First-principles data

- Cs₆OCl₄ (#167): HSE06 theoretical Eg^dir 3.24 eV, D_calc 3.60 g/cm3, decomposition energy (negative if stable) -8 meV atom⁻¹
- chalcopyrite AgAlS₂ (#122): r2SCAN+rVV10 theoretical Eg^dir 2.50 eV; vs experiment: band gap 3.13 eV (single crystal, room-temperature gap)
- ordered Mg₀.₈Zn₀.₂O (#12): HSE06 theoretical Eg^dir 5.76 eV
- Ba₃InAs₃ (#62): HSE06 theoretical Eg^dir 1.05 eV, theoretical band-gap energy (incl. SOC) 0.96 eV
- Sr2NiWO6 (I4/m): r2SCAN+U theoretical Eg^dir 3.53 eV; vs experiment: band gap 3.3 eV (powder, UV-vis diffuse reflectance)
- Li9NS3 (Pm-3m): HSE06 theoretical Eg^dir 3.49 eV
- SiF₄ (#216): HSE06 theoretical Eg^dir 10.14 eV
- phenacite-type Ge₃N₄: HSE06 theoretical Eg^dir 3.70 eV